First-principles data

CuPt-ordered GaP0.5As0.5 (R3m, no. 160), (11-20) facet, 6.0 Å thick film
functional: WC
specific surface energy: 0.80 J m⁻²

MgHgTe2 (R3m), neutral Hg interstitial, 28-atom cell, from the pure elements
functional: PET-OMat-S+D3(BJ) (machine-learned potential)
ΔEf: 1.05 eV

ordered PtNiGe0.5Si1.5 (P4mm, no. 99), Ga_{Si} (next to 4 Ge, 5 Ni and 1 Pt), -2% (001) epitaxial strain, dopant fraction 1/12
functional: r²SCAN
electronic density of states near the Fermi level (within about 0.4 eV): 0.226 states/eV per atom

nickel carbonate (R-3c, no. 167), Co_{Ni}, 1-in-8 replacement
functional: HSE06
calculated widest DOS gap near the Fermi level EF: 4.714 eV
calculated energy gap between occupied and unoccupied states: 4.714 eV
total spin moment ms of the cell: 1 Bohr magnetons
highest spin magnetic moment among all atomic sites: 2.742 Bohr magnetons

ordered AlAs0.5P0.5 (P-4m2, no. 115)
functional: revPBE+D3(BJ)
ω_max(Γ) of the simulation cell: 433.9 cm-1
mixing enthalpy with respect to F-43m AlP and F-43m AlAs: 6.771 meV per atom

SnHgTi2 (Pmmm, no. 47), (110) facet, 4.8 Å thick film
functional: revPBE
vacuum work function: 4.11 eV

montroydite (mercuric oxide)
functional: LDA
calculated widest DOS gap near the Fermi level EF: 1.194 eV
calculated energy gap between occupied and unoccupied states: 1.194 eV
measured: band gap 2.2 eV

zirconia (P42/nmc, no. 137), (100) facet, 7.2 Å thick film
functional: RPBE
electron affinity χ: 2.08 eV
measured: ZrO2 (phase not stated): electron affinity 2.5 eV

Ni8CoFe3 (Pmmm, no. 47)
functional: GGA-PBEsol
lattice parameter a: 3.472 Å
cell length b: 3.512 Å
lattice parameter c: 10.40 Å

ordered Ge0.5Si0.5C (R3m, no. 160), (11-20) facet, 7.9 Å thick film
functional: GGA-PBE
vacuum work function: 4.64 eV

ordered In0.5Al0.5As (R3m, no. 160), Al_{As}^× (next to 1 Al and 3 In), cell size N_atoms = 32
functional: GGA-PBEsol
average outward movement of the atoms coordinating the defect site: 0.038 Å
maximum atomic displacement in the host lattice: 0.193 Å

ordered Ta0.5Nb0.5N (P-6m2, no. 187)
functional: GGA-PBE
electronic density of states near the Fermi level (within about 0.2 eV): 0.074 states/eV per atom

InAlSbBi (R3m)
functional: GGA-PBE
frequency of the lowest Γ-point optical mode (negative values denote imaginary frequencies): 33.07 cm-1

CdPbTe2 (R-3m, no. 166), (11-20) facet, 4.4 Å thick film
functional: GGA-PBEsol
electron affinity χ: 3.93 eV

bismuth telluride (R-3m, no. 166)
functional: PBE+D3(BJ)
calculated VBM–CBM gap: 0.25 eV
measured: band gap 0.17 eV (rhombohedral tetradymite)

ordered Sn0.5Si0.5O2 (P-421m, no. 113), (100) facet, 4.4 Å thick film
functional: HSE06@PBE
calculated direct gap Eg,dir: 4.610 eV

yttrium orthovanadate (I41/amd, no. 141), H_{i}^×, cell size N_atoms = 36
functional: r²SCAN
total spin moment ms of the cell: 1.002 Bohr magnetons
highest spin magnetic moment among all atomic sites: 0.877 Bohr magnetons

AlGaNAs (R3m, no. 160), Al_{Ga}^×, cell size N_atoms = 28
functional: GGA-PBE
electronic density of states near the Fermi level (within about 0.4 eV): 0.155 states/eV per atom

zinc-blende AlP (F-43m), (110) surface, 9.7 Å film
functional: r²SCAN
E_vac − E_VBM: 5.97 eV

L10 CuAu
functional: LAK
electronic density of states near the Fermi level (within about 0.4 eV): 0.292 states/eV per atom

HfSeTe (P3m1), sheet, 3 layers
functional: PBE+D3(BJ)
cleavage energy Ecl: 0.48 J m⁻²

ordered Ta0.5Nb0.5As0.5P0.5 (Imm2, no. 44), (010) facet, 3.4 Å thick film
functional: PET-OMAD-S (machine-learned potential)
specific surface energy: 2.09 J m⁻²

CoNiCu (Imm2), (010) surface, 3.5 Å film
functional: GGA-PBE
remark: doubtful: it includes the strain energy of another functional's geometry
specific surface energy: 2.40 J m⁻²

Ti2W3NbC6 (C2/m, no. 12), (010) facet, 13.8 Å thick film
functional: GGA-PBE
electronic density of states near the Fermi level (within about 0.2 eV): 0.412 states/eV per atom

MgCd2Te3 (P3m1), (11-20) surface, 7.0 Å film
functional: HSE06@PBE
electron affinity χ: 3.47 eV

NiCo2Si6 (I4/mmm, no. 139), (100) facet, 7.5 Å thick film
functional: PW91
electronic density of states at the Fermi level N(EF): 0.549 states/eV per atom

lithium scandate (P41212, no. 92), (001) facet, 8.2 Å thick film
functional: rSCAN
E_vac − E_VBM: 5.30 eV

InGaP2 (P3m1), (11-20) surface, 4.0 Å film
functional: HSE06@PBE
calculated direct gap Eg,dir: 2.639 eV
measured: bulk Ga0.5In0.5P (alloy, F-43m): band gap 1.9 eV (298 K, direct, random alloy (disordered Ga/In))

SnZnAsP (Cc, no. 9), V_{P}^×, 32-atom supercell, referenced to the pure elements
functional: SevenNet-l3i5 (machine-learned potential)
ΔEf: 1.37 eV

Zn4TeS3 (P-43m)
functional: GGA-PBE
volume per atom: 22.4 Å³/atom

TaSiC2 (P63mc, no. 186), (10-10) facet, 5.5 Å thick film
functional: GGA-PBEsol
E_vac − E_VBM: 5.18 eV

ordered Ge0.1Si0.9 (R3m, no. 160), Mg_{Si} (site 4 of 9), 1-in-36 replacement
functional: GGA-PBEsol
lattice parameter a: 3.862 Å
lattice parameter c: 47.72 Å
mean distance between the dopant and its 4 nearest neighbours: 2.574 Å
change in average atomic volume: 1.250 %